DFT results

CaMg5As4 (P-3m1), -1% biaxial strain in the (0001) plane by HSE06 → volume per atom 21.9 Å³/atom
Ti4Mg3 (I4/mmm, #139) by r2SCAN → volume per atom 19.1 Å³/atom
Fe2NiPb (P4/mmm, #123) by LDA → volume per atom 13.1 Å³/atom
CaIn2BaCl6 (R3, #146) by HSE06 → volume per atom 34.8 Å³/atom
Hf2LuCo9 (R-3m) by PBEsol → volume per atom 12.8 Å³/atom
MnSe (P-3m1) by rev-vdW-DF2 → volume per atom 22.6 Å³/atom; vs lab value: MnSe (P63mc): volume = 24.70 Å³/atom (diffraction)
Cd4S2SeTe (P3m1, #156), -2% axial strain in the [0001] direction by r2SCAN → volume per atom 28.4 Å³/atom
TiCuB (P-3m1, #164), -1.5% (0001) biaxial strain by PET-MAD-S 1.6 (machine-learned potential) → volume per atom 11.3 Å³/atom
ordered Hf0.5Ti1.5P (I4mm, #107) by HSE06 → volume per atom 15.3 Å³/atom
HgAlSbSe (R3m, #160) by r2SCAN → volume per atom 29.4 Å³/atom
carborundum (P-4m2, #115) by GFN1-xTB (tight binding) → volume per atom 11.3 Å³/atom; vs lab value: SiC (R3m): volume = 10.36 Å³/atom (diffraction)
YNi2B2 (Fddd), -2% uniaxial strain along [001] by PBEsol → volume per atom 12.0 Å³/atom
Ti2FeCo2 (Immm, #71) by SevenNet-l3i5 (machine-learned potential) → volume per atom 13.6 Å³/atom
Cu2ZnSi2 (C2/m, #12) by PBEsol → volume per atom 14.4 Å³/atom
Ca4AgAuO6 (Cmcm, #63), 20 GPa by r2SCAN → volume per atom 11.9 Å³/atom
Cu4AlInS6 (Cm) by HISS → volume per atom 19.0 Å³/atom
Ca3SnF2 (Cmcm, #63), 1 GPa by PET-OMat-S (machine-learned potential) → volume per atom 22.8 Å³/atom
Ba2BiTaO6 (R-3, #148), 2 GPa by r2SCAN → volume per atom 15.6 Å³/atom
InGa3PSb3 (Pmm2, #25) by vdW-DF-C09 → volume per atom 28.2 Å³/atom
SnSi4 (I-4m2), +2% biaxial strain in the (001) plane by PBEsol → volume per atom 23.1 Å³/atom
CaFe2C2 (I4/mmm, #139), 2 GPa by PET-OMat-S (machine-learned potential) → volume per atom 11.6 Å³/atom
ordered Hf0.5Ti0.5Se2 (C2, #5) by r2SCAN+D3(BJ) → volume per atom 23.6 Å³/atom
elemental nitrogen (Immm, #71), 3 GPa by MACE-MPA-0+D3(BJ) (machine-learned potential) (remark: doubtful: it relaxed to a cell whose proportions differ from the given one's by over 8%) → volume per atom 17.3 Å³/atom
Ni4IrCu2 (C2/m) by PET-OMat-S (machine-learned potential) → volume per atom 11.7 Å³/atom